DFT results

rhombohedral Sr2AsCl (space group R-3m, no. 166); PBEsol; elastic Debye temperature 232.8 K
trigonal SrCaLi2Sn2 (space group P-3m1, no. 164); HSE06; elastic Debye temperature 271.0 K
trigonal Ca2MgTe3 (space group P-3m1, no. 164); PBEsol; elastic Debye temperature 253.7 K
rhombohedral BaMgCu2 (space group R-3m, no. 166); PBEsol; elastic Debye temperature 207.8 K
rhombohedral CaCdO2 (space group R-3m, no. 166); PBEsol; elastic Debye temperature 437.2 K
rhombohedral CuSc2O (space group R3m, no. 160); PBEsol; elastic Debye temperature 417.4 K
CrMnAl (space group I4mm); PBEsol; elastic Debye temperature 683.7 K
beta-Ga2O3 (space group C2/m, no. 12); r2SCAN; elastic Debye temperature 546.8 K; vs observed: Debye temperature 562 K (single crystal, from elastic constants measured by resonant ultrasound spectroscopy)
Na2AgScCl6 (space group R-3); MACE-MPA-0 (machine-learned potential); elastic Debye temperature 206.0 K
trigonal CsGaSbH (space group P3m1, no. 156); LDA; elastic Debye temperature 211.4 K
PdSnTe (space group F-43m); PBEsol; elastic Debye temperature 189.3 K
Cu5Al (space group Cmmm); PBEsol; elastic Debye temperature 375.6 K
hexagonal NaBeBi (space group P63/mmc, no. 194); HSE06; elastic Debye temperature 231.4 K
orthorhombic Ta2WMoN4 (space group Pmm2, no. 25); PBEsol; elastic Debye temperature 560.9 K
Ga4PAsSb2 (space group Pmm2); PBEsol+D4+SOC; elastic Debye temperature 300.6 K
tetragonal Ti2Pt (space group I4/mmm, no. 139); PBEsol; elastic Debye temperature 369.8 K